Calculated properties

Compound; Symmetry; System; Theory; Result; lab value
trigonal titanium oxide (TiO2); No. 164; -; r2SCAN; V/N 12.2 A^3/atom; TiO2 (P42/mnm): volume 10.38 Å³/atom (diffraction)
tetragonal intermetallic Ru5Rh4; No. 139; -; r2SCAN+rVV10, from the optical spectrum; plasma frequency of the conduction electrons 6.52 eV; -
orthorhombic Cu3VTe2S2; No. 35; -; r2SCAN+rVV10; "lattice thermal conductivity along the a axis at 300 K from the Boltzmann transport equation with r2SCAN 9.14 W/(m K); component of the lattice thermal conductivity tensor along b at 300 K (DFT-r2SCAN, BTE) 8.82 W/(m K); lattice thermal conductivity along the c axis at 300 K (BTE, r2SCAN) 7.97 W/(m K); Λ50 at 300 K (phonon BTE, r2SCAN) 119.4 nm; Tr(κL)/3 of the isotopically pure material at 300 K (BTE, r2SCAN functional) 8.89 W/(m K); four-phonon scattering rate of heat-carrying phonons normalized to their total rate at 300 K (Boltzmann equation, r2SCAN functional) 13.6 %"; -
tetragonal lithium scandium oxide (LiScO2); No. 141; -; G0W0@r2SCAN, with spin-orbit coupling where it matters, at 300 K; G0W0 hole density-of-states effective mass 5.24 m₀; -
orthorhombic Pb3GeO8; No. 71; -; r2SCAN; V/N 12.9 A^3/atom; -
rhombohedral CdAlSbTe; No. 160; temperature: 600, carriers: electrons, doping: 19; r2SCAN's bands with HSE06's correction to the gap (with spin-orbit coupling); bandgap calculated with spin–orbit coupling (SOC) 1.54 eV; -
AgNb2Se4; P3m1; -; r2SCAN+rVV10; V/N 21.3 A^3/atom; -
monoclinic Y4SeS5; No. 12; -; r2SCAN; largest eigenvalue of κ_lat (r2SCAN, phonon BTE, T = 300 K) 6.61 W/(m K); -